Simulation summary

In the lab, GaN (P63mc) shows a volume of 11.52 Å³/atom (diffraction). When rock-salt GaN (Fm-3m) is calculated with r2SCAN+SOC, the average volume per atom is 9.4 Å³/atom. When PdPtSb2 (P-3m1) is calculated with SevenNet-l3i5 (machine-learned potential), the average volume per atom is 21.5 Å³/atom.